Simulation summary

NiCo2Ru3WTi (I212121) by BEEF-vdW => volume 13 Å³/atom
C6H4F8N2O6 (P-1), at 0.5 GPa by rVV10 => volume 10 Å³/atom; vs expt.: C6H4F8N2O6 (P-1) at ambient pressure: volume = 11.69 Å³/atom (293 K, diffraction)
ZrHf3O8 (R-3m) by r²SCAN => volume 11 Å³/atom
Sc2Se2Te (Immm), +1% biaxial strain in the (001) plane by GGA-PBEsol => volume 26 Å³/atom
Ni3N (P6322), +3% biaxial strain in the (10-10) plane by GGA-PBEsol => volume 10 Å³/atom
ZrBi3AgNa2S8 (C2/m) by HSE06 => volume 24 Å³/atom
NaHoO2 (R-3m) by SevenNet-0 (machine-learned potential) => volume 14 Å³/atom
SiH3Cl (silyl chloride) (Cmc21) by rVV10 => volume 15 Å³/atom